Simulation summary

Formula; Symmetry; System; Theory; Volume per atom [Å³/atom]; expt.
Hf₃In₂Ga₃; P-6m2; -; PBE; 20.9; -
EuInAl₃; Imma; -; PBE+U; 22.3; -
ZrWSi₂; Pmmm; -; PBE; 16.2; -
body-centered cubic Ag; -; -; PBE; 18.0; Ag (Fm-3m): volume 17.05 Å³/atom (293 K, diffraction)
BaCd₂P₂; P-3m1; -; PBE; 26.2; -
Ga₅AlP₃Sb₃; R3; -; PBEsol; 24.3; -
Ga2TeSe; P-6m2; at 1 GPa; PBE+D3(BJ); 26.4; -
SnBiSbS₄; I-4m2; at 1 GPa; PBE; 25.4; -
Nb₇MoN₈; Pmm2; +1.6% biaxial strain in the (010) plane; PBE; 10.9; -
ZrTaNb4N6; P3m1; +0.75% biaxial strain in the (0001) plane; PET-MAD-S 1.6 (machine-learned potential); 11.0; -
Sc2AlN3; P-3m1; -; r2SCAN; 10.4; -
ScTaO₄; P-4m2; -; r2SCAN; 10.5; -